wurtzite-structure AlN containing 12.5 at.% gallium and 12.5 at.% lanthanum relative to total cations, fully relaxed Al36Ga6La6N48 supercell, one special quasi-random structure; LDA (remark: not checked against measurements); unit-cell parameter a: 3.196 Å; lattice constant c: 5.123 Å
rutile TiO2 with 1 Mg for Ti and 2 Sb for Ti in 8 formula units, lowest arrangement found, stress-free, space group Imm2, the ideal rutile cell's axes a ≤ b; PBEsol (remark: not checked against measurements; its symmetry isn't settled); cell parameter a: 4.629 Å; unit cell parameter b: 4.629 Å; lattice parameter c: 3.019 Å; unit-cell volume per formula unit (V/Z): 32.35 Å3; maximum absolute deviation of the lattice angles α, β, γ from 90°: 0.4 deg
Pca21-phase HfO2 doped with 6.25% La and 6.25% Gd (cation-site basis) and containing 3.12% compensating O vacancies (O-site basis), fully relaxed Hf28La2Gd2O62 supercell, one special quasi-random structure; LDA (remark: not checked against measurements); unit-cell parameter a: 5.187 Å; b-axis lattice parameter: 5.050 Å; lattice constant c: 5.088 Å
polar orthorhombic ZrO2 (space group Pca2_1) with 3.12% of the cations replaced by Zn and 3.12% by Mo, fully relaxed Zr30ZnMoO64 supercell, one special quasi-random structure; HSE06 (remark: not checked against measurements); unit-cell parameter a: 5.299 Å; b-axis lattice parameter: 5.054 Å; lattice constant c: 5.085 Å
TiO2 anatase, (112) film, -3% epitaxial strain, C2/c phase, ideal anatase axes, a ≤ b; LDA (remark: not checked against measurements); cell parameter a: 3.727 Å; unit cell parameter b: 3.727 Å; lattice parameter c: 9.330 Å; unit-cell volume per formula unit (V/Z): 32.30 Å3; maximum absolute deviation of the lattice angles α, β, γ from 90°: 2.9 deg
polar o-HfO2 with 9.38% of the cations replaced by Ni and 4.69% of the O sites left vacant as compensation, fully relaxed Hf29Ni3O61 supercell, one special quasi-random structure; r2SCAN+rVV10 (remark: not checked against measurements); unit-cell parameter a: 5.195 Å; b-axis lattice parameter: 5.011 Å; lattice constant c: 5.044 Å
LuPPt (P-6m2, No. 187); RPBE (remark: the lattice has imaginary phonons at 295 K in one or more functionals); a-axis lattice constant: 4.121 Å; lattice parameter c: 3.856 Å
wurtzite AlN alloyed with Ga at 33.3% of the cation sites, fully relaxed Al32Ga16N48 supercell, one special quasi-random structure; LDA; unit-cell parameter a: 3.108 Å; lattice constant c: 5.020 Å
wurtzite AlN co-doped with 12.5% Mg and 12.5% Zr on the cation sublattice, with the dopants filling adjacent basal planes one after another, Al36Mg6Zr6N48 supercell, zero stress; HSE06 (remark: not checked against measurements); unit-cell parameter a: 3.182 Å; lattice constant c: 5.129 Å
Ca-doped SrTiO3 perovskite (4 Ca replacing Sr per 8 f.u.), one quasi-random cell, (001) film at -2% biaxial strain, space group P42mc, pseudocubic axes a ≤ b; PBEsol (remark: not checked against measurements; for one orientation of the dopants); cell parameter a: 3.786 Å; unit cell parameter b: 3.786 Å; lattice parameter c: 4.014 Å; unit-cell volume per formula unit (V/Z): 57.52 Å3
wurtzite AlN with Zn on 12.5% of the cation sites and Ge on 12.5% of the cation sites, stress-free, one quasi-random Al36Zn6Ge6N48 cell; LDA (remark: not checked against measurements); unit-cell parameter a: 3.105 Å; lattice constant c: 5.007 Å
Pca21-phase ZrO2 doped with 12.5% Al and 6.25% Ge (cation-site basis) and containing 3.12% compensating O vacancies (O-site basis), fully relaxed Zr26Al4Ge2O62 supercell, one special quasi-random structure; PBEsol (remark: not checked against measurements; the polar phase is strongly distorted); unit-cell parameter a: 5.262 Å; b-axis lattice parameter: 5.007 Å; lattice constant c: 5.043 Å
wurtzite Al0.67Sc0.33N in which Ca replaces 8.33% of the cations and O replaces 8.33% of the anions, fully relaxed Al28Sc16Ca4N44O4 supercell, one special quasi-random structure; r2SCAN (remark: not checked against measurements); unit-cell parameter a: 3.317 Å; lattice constant c: 5.045 Å
AlN, layered hexagonal, buckling suppressed by constraint, cation-site dopants Mg (12.5%) and Zr (12.5%), fully relaxed Al36Mg6Zr6N48 supercell, one special quasi-random structure; r2SCAN (remark: not checked against measurements); unit-cell parameter a: 3.386 Å; lattice constant c: 4.280 Å
rutile TiO2 with 1 Pb for Ti and 2 interstitial H in 8 formula units, lowest arrangement found, stress-free, space group Cm, the ideal rutile cell's axes a ≤ b; LDA (remark: not checked against measurements); cell parameter a: 4.598 Å; unit cell parameter b: 4.931 Å; lattice parameter c: 3.008 Å; unit-cell volume per formula unit (V/Z): 33.94 Å3; maximum absolute deviation of the lattice angles α, β, γ from 90°: 5.5 deg
Sc-doped rutile TiO2 with 2 Sc replacing Ti and 1 O vacancy per 8 formula units, lowest-energy configuration found, (110) film under -2% biaxial strain, space group Imm2, ideal rutile axes with a ≤ b; PBEsol (remark: not checked against measurements; for one orientation of the dopants); cell parameter a: 4.662 Å; unit cell parameter b: 4.662 Å; lattice parameter c: 2.984 Å; unit-cell volume per formula unit (V/Z): 32.25 Å3; maximum absolute deviation of the lattice angles α, β, γ from 90°: 6.2 deg
polar orthorhombic Hf0.5Zr0.5O2 (space group Pca2_1) with 3.12% of the cations replaced by Ge and 3.12% by Ti, fully relaxed Hf15Zr15GeTiO64 supercell, one special quasi-random structure; r2SCAN+rVV10 (remark: not checked against measurements); unit-cell parameter a: 5.260 Å; b-axis lattice parameter: 5.020 Å; lattice constant c: 5.050 Å
rock salt Al0.75Sc0.25N with Mg on 12.5% of the cation sites and compensating vacancies on 4.17% of the N sites, stress-free, one quasi-random Al30Sc12Mg6N46 cell; r2SCAN (remark: not checked against measurements); unit-cell parameter a: 4.221 Å
wurtzite AlN alloyed with Ga at 66.7% of the cation sites, fully relaxed Ga32Al16N48 supercell, one special quasi-random structure; PBEsol; unit-cell parameter a: 3.157 Å; lattice constant c: 5.127 Å
silicon-doped HfO2 in the polar Pca2_1 phase, Si on 6.25% of cation sites, (001) film, ε_xx = ε_yy = 0%, single SQS cell (Hf30Si2O64); LDA (remark: not checked against measurements); unit-cell parameter a: 5.207 Å; b-axis lattice parameter: 4.948 Å; lattice constant c: 4.970 Å
germanium-doped Hf0.5Zr0.5O2 in the polar Pca2_1 phase, Ge on 6.25% of cation sites, (001) film, ε_xx = ε_yy = -2%, single SQS cell (Hf15Zr15Ge2O64); r2SCAN (remark: not checked against measurements); unit-cell parameter a: 5.196 Å; b-axis lattice parameter: 4.928 Å; lattice constant c: 5.126 Å
CsCl-type YTl (Pm-3m); r2SCAN; a-axis lattice constant: 3.782 Å [measured: a = 3.751 Å (CsCl type, 298 K)]
wurtzite AlN alloyed with Gd at 33.3% of the cation sites, (0001) film, ε_xx = ε_yy = +3%, single SQS cell (Al32Gd16N48); PBEsol (remark: not checked against measurements); unit-cell parameter a: 3.455 Å; lattice constant c: 5.056 Å
polar orthorhombic (Pca21) Hf0.5Zr0.5O2 with Al on 12.5% of the cation sites, Si on 6.25% of the cation sites and compensating vacancies on 3.12% of the O sites, stress-free, one quasi-random Hf13Zr13Al4Si2O62 cell; HSE06 (remark: not checked against measurements; the polar phase is strongly distorted); unit-cell parameter a: 5.257 Å; b-axis lattice parameter: 4.980 Å; lattice constant c: 5.028 Å
Mg/O co-doped GaN (4.17% Mg on metal sites, 4.17% O on anion sites) constrained to the flat-layered hexagonal geometry, fully relaxed Ga46Mg2N46O2 supercell, one special quasi-random structure; r2SCAN+rVV10 (remark: not checked against measurements); unit-cell parameter a: 3.310 Å; lattice constant c: 4.681 Å
GaN, layered hexagonal, buckling suppressed by constraint, Sc dopant on 8.33% of cation sites, on a wurtzite-phase (0001) template at -3% epitaxial strain, single quasirandom Ga44Sc4N48 supercell; r2SCAN (remark: not checked against measurements); unit-cell parameter a: 3.116 Å; lattice constant c: 5.909 Å
rutile TiO2 with 2 Al for Ti and 1 O vacancy in 16 formula units, lowest arrangement found, (110) film at +1% biaxial strain, space group Cm, the ideal rutile cell's axes a ≤ b; LDA (remark: not checked against measurements; the rutile cell can't hold a distortion that may lower it; for one orientation of the dopants); cell parameter a: 4.546 Å; unit cell parameter b: 4.546 Å; lattice parameter c: 2.941 Å; unit-cell volume per formula unit (V/Z): 30.40 Å3; maximum absolute deviation of the lattice angles α, β, γ from 90°: 0.2 deg
Zr-doped SrTiO3 perovskite (1 Zr replacing Ti per 4 f.u.), (001) film coherently strained to SrRuO3, space group P4, pseudocubic axes with a ≤ b; r2SCAN+rVV10 (remark: not checked against measurements; functionals give different space groups; for one orientation of the dopants); cell parameter a: 3.910 Å; unit cell parameter b: 3.910 Å; lattice parameter c: 4.017 Å; unit-cell volume per formula unit (V/Z): 61.40 Å3; avg. ∠M–X–M (X = anion linking MX₆ octahedra): 169.4 deg
L21 AlNbNi2; r2SCAN (remark: the lattice has imaginary phonons at 295 K in one or more functionals); a-axis lattice constant: 5.948 Å [measured: a = 5.97 Å]
HfOsSi (P-62m, No. 189); r2SCAN; a-axis lattice constant: 6.600 Å; lattice parameter c: 3.720 Å
perovskite SrTiO3 with 1 Zr for Ti in 4 formula units, (001) film clamped to the lattice of LaNiO3, space group P4, pseudocubic axes a ≤ b; PBEsol (remark: not checked against measurements; for one orientation of the dopants); cell parameter a: 3.796 Å; unit cell parameter b: 3.796 Å; lattice parameter c: 4.112 Å; unit-cell volume per formula unit (V/Z): 59.25 Å3; avg. ∠M–X–M (X = anion linking MX₆ octahedra): 164.5 deg
rutile TiO2 codoped with 2 La_Ti and 1 W_Ti per 8 f.u., lowest-energy configuration in the search, zero-stress geometry, symmetry P1, a ≤ b along the parent rutile axes; LDA (remark: not checked against measurements; the rutile cell is partly reconstructed); cell parameter a: 4.937 Å; unit cell parameter b: 4.956 Å; lattice parameter c: 3.230 Å; unit-cell volume per formula unit (V/Z): 38.25 Å3; maximum absolute deviation of the lattice angles α, β, γ from 90°: 10.5 deg